DFT results

Formula	Symmetry	System	experimental value	Method	Remark	Result
GaN	P63/mmc	-	GaN (P63mc): density = 6.15 g/cm³ (298 K)	rVV10	-	lattice constant a 3.228 Å; lattice constant c 7.088 Å; density 4.347 g/cm³; mean distance to the nearest neighbour 1.864 Å
LaF3	Pnma	-1% uniaxial strain along [100]	unstrained LaF3 (P-3c1): band gap = 9.7 eV	DFT-PBEsol	-	calculated smallest direct gap 6.255 eV
YScSi2O7	C2	-	-	DFT-PBE	-	calculated smallest direct gap 4.808 eV
Re2WMoTe8	Pm	at 3 GPa	-	optB88-vdW	-	density of states within about 0.4 eV of the Fermi level 0.409 states/eV per atom
K6OBr4	R-3c	-	-	AM05	-	calculated band gap 1.99 eV
YSc2InN4	I-4m2	-1% biaxial strain in the (001) plane	-	DFT-PBE	-	lattice constant a 4.632 Å; lattice constant c 9.405 Å; density 5.754 g/cm³; mean distance to the nearest neighbour 2.267 Å; shortest distance from Y to its first shell of neighbours 2.319 Å; longest distance from Y to its first shell of neighbours 2.431 Å
hexagonal La2O3	-	-	La2O3 (C-form, Ia-3): optical gap = 5.6 eV (film, onset of strong absorption, UV absorption edge)	DFT-HSE06	-	calculated smallest direct gap 5.444 eV
Mo2Cu	P-3m1	-	-	EAM (force field)	-	elastic constant C44 37.33 GPa; Poisson's ratio (Hill average) 0.356; longitudinal speed of sound in a polycrystal 4.317 km/s; transverse speed of sound in a polycrystal 2.040 km/s; elastic Debye temperature 271.0 K
MgZnSc4O8	F-43m	-1.2% uniaxial strain along [001]	-	PBE0	-	calculated band gap 6.10 eV
Cu2GeS3	Cc	on the lattice of Cu2GeSe3	-	DFT-PBEsol	-	mean distance to the nearest neighbour 2.359 Å; mean distance from the S site to its 4 nearest neighbours 2.401 Å
HfNbTi2O8	Cmm2	+4.5% shear strain between [100] and [001]	-	r²SCAN+D3(BJ)-ATM	-	largest spin moment on one atom 0.310 μB
half-Heusler YNiBi	F-43m	-	-	SevenNet-l3i5 (machine-learned potential)	without LO-TO splitting	top optical phonon 168 cm⁻¹
trigonal Te	P3121	at 4.5 GPa	-	PBE+D3(BJ)	-	change in volume -9.407 %
Cd2SSe	P3m1	-1.2% biaxial strain in the (0001) plane	-	PBE0	-	calculated smallest direct gap 2.076 eV
CaAgAs	P-62m	-	-	MS2	doubtful: it includes the strain energy of another functional's geometry	energy of formation -0.79 eV per atom
ZrSnO4	Cmmm	-	-	DFT-HSE06	-	calculated band gap 3.67 eV
CrTaO4	Pmn2_1	-	-	DFT-PBEsol	-	energy of formation -2.35 eV per atom
MnS	Fm-3m	-	-	LDA (VWN)	not the ground state	net moment 2.02 μB per atom
Sc2AlInN4	Pmm2	-1.6% biaxial strain in the (001) plane	-	DFT-PBEsol	-	hole mass (harmonic mean over directions) 0.583 m_e; energy relative to the unstrained cell 8.492 meV/atom; mean in-plane stress, positive in tension -7.715 GPa
TiNbAl6	C2/m	-	-	DFT-PBEsol	-	energy of formation -0.42 eV per atom
orthorhombic tridymite (SiO2)	C2221	+1% biaxial strain in the (001) plane	-	non-SCC DFTB (tight binding)	-	energy relative to the unstrained cell 0.649 meV/atom; mean in-plane stress, positive in tension 0.749 GPa
CoSn2	I4/mcm	+3% biaxial strain in the (001) plane, other dimensions held	-	DFT-PBEsol	-	density of states within about 0.2 eV of the Fermi level 0.534 states/eV per atom; energy relative to the unstrained cell 26.51 meV/atom; mean in-plane stress, positive in tension 7.389 GPa
KLiTe	P4/nmm	-1.5% biaxial strain in the (001) plane	-	DFT-PBEsol	doubtful	hole mass (harmonic mean over directions) 0.600 m_e
Sn2GeC	P3m1	-	-	WC	-	energy of formation 0.63 eV per atom
BaSnO3	Cmmm	on the lattice of PbSnO3	unstrained BaSnO3 (cubic perovskite, Pm-3m): band gap = 3.0 eV (indirect, approximate)	GW (G0W0 from PBE)	-	calculated band gap 1.73 eV
β-Mg3As2	P-3m1	-	-	PET-OMAD-S (machine-learned potential)	-	elastic constant C44 26.21 GPa; Poisson's ratio (Hill average) 0.303; longitudinal speed of sound in a polycrystal 4.959 km/s; transverse speed of sound in a polycrystal 2.634 km/s; elastic Debye temperature 317.8 K
Co3Cu3Cd2N2	P-4m2	+2.4% biaxial strain in the (001) plane	-	DFT-PBEsol	-	net moment 0.19 μB per atom
Hg3SeTe2	C222	-	-	DFT-r2SCAN	-	energy relative to the I-4m2 order -0.006 meV/atom
Ba2ZrTiO6	P4/mmm	+2% uniaxial strain along [110], other dimensions held	unstrained Ba2ZrTiO6 (alloy, Pm-3m): band gap = 3.3 eV (diffuse reflectance)	SCAN	-	calculated band gap 2.24 eV
GaAl3S4	I-42m	-	-	rev-vdW-DF2	-	volume 21.1 Å³ per atom
rock-salt LiH	-	+1.8% shear strain between [110] and [001]	unstrained LiH (Fm-3m): static permittivity = 13.2 (298 K, 6Li isotope)	DFT-PBEsol	-	static permittivity 14.0
ScBN2	Cm	+0.8% biaxial strain in the (100) plane	-	DFT-PBEsol	-	lattice constant a 24.00 Å; lattice constant b 2.829 Å; lattice constant c 4.506 Å; density 3.643 g/cm³; mean distance to the nearest neighbour 1.708 Å; shortest distance from N to its first shell of neighbours 1.415 Å